crystal & symmetry & system & method & remark & electron effective mass m* [m_e] & measured \\
\hline
rhombohedral TlGeI$_{3}$ & R3m & +1.6% [0001] uniaxial strain & PBEsol & - & 0.17 & - \\
CdMgZn2Se4 & P-42m & +2.4% biaxial strain in the (110) plane, other dimensions held & PBE+D3(BJ) & - & 0.10 & - \\
rhombohedral BaAl$_{2}$SnO$_{6}$ & R32 & - & PBE & - & 0.20 & - \\
trigonal WMo$_{2}$S$_{4}$Se$_{2}$ & P3m1 & +2.25% [1-100] uniaxial strain & rev-vdW-DF2 & - & 0.63 & - \\
ZnBi2Te4 & - & sheet, +3.6% biaxial strain in its plane & PBEsol & - & 0.07 & - \\
GeSi3O8 & C2 & +0.8% biaxial strain in the (001) plane & LDA & - & 0.57 & - \\
triclinic Ca$_{4}$HfN$_{4}$ & P-1 & (100)-plane biaxial strain: +1% & PBEsol & - & 0.38 & - \\
rhombohedral La$_{2}$PbHfO$_{6}$ & R-3 & at 8 GPa & vdW-DF-cx & - & 1.43 & - \\
3R-MoS$_{2}$ & - & +2.25% shear, axes [0001] and [11-20] & GLLB-SC & doubtful: the result may have an error that comes from the set-up or the analysis & 0.62 & MoS2 (P63/mmc): electron mass 0.85 m_e (approximate, electron-doped surface layer, density of order 1e13 cm-2, ARPES) \\
trigonal GeSnS$_{3}$Se & P3m1 & - & PBE+D3(BJ) & - & 0.38 & - \\
h-BN & - & (0001)-plane biaxial strain: +3% & rev-vdW-DF2 & - & 0.52 & - \\
InAlP2 & R3m & +2% biaxial strain in the (0001) plane & vdW-DF-cx & - & 0.11 & - \\
rhombohedral Al$_{4}$C$_{3}$ & - & - & revPBE+D3(BJ) & doubtful & 0.35 & - \\
orthorhombic Ge$_{2}$N$_{2}$O & Imm2 & -1.5% [010] uniaxial strain & PBEsol+D3(BJ) & - & 0.32 & - \\
tetragonal ordered Ba$_{0.5}$Sr$_{0.5}$F$_{2}$ & P4/mmm & - & PBE & - & 0.56 & - \\
tetragonal ordered In$_{0.5}$Ga$_{0.5}$P & P-4m2 & - & PBE & - & 0.07 & In0.5Ga0.5P (alloy, F-43m): electron mass 0.092 m_e (film, optically detected cyclotron resonance) \\
trigonal TiSn$_{2}$S$_{4}$Se$_{2}$ & P-3m1 & (0001)-plane biaxial strain: +1.6% & PBE+D3(BJ) & doubtful: the gap is so narrow that the bands may be inverted & 0.46 & - \\
monoclinic Cd$_{2}$ZnCl$_{6}$ & C2/m & - & PBE+D3(BJ) & - & 0.38 & - \\
hexagonal Na$_{2}$Be$_{3}$S$_{4}$ & P-6m2 & (0001)-plane biaxial strain: +1.2% & PBE & - & 0.60 & - \\
orthorhombic Rb$_{2}$TaNbO$_{6}$ & Pmm2 & - & PBEsol & - & 0.48 & - \\
α-MgSO$_{4}$ & - & +3.6% shear, axes [010] and [100] & PBE+D3(BJ) & - & 0.49 & - \\
monoclinic MnCl$_{2}$ & C2/m & -3% (001) biaxial strain, out-of-plane dimension fixed & LDA & - & 1.59 & - \\
HgZn3S3Se & P3m1 & - & optB88-vdW & - & 0.09 & - \\
monoclinic ordered Ga$_{0.25}$Al$_{0.75}$As & Cm & +1.5% shear, axes [001] and [010] & PBE & - & 0.13 & - \\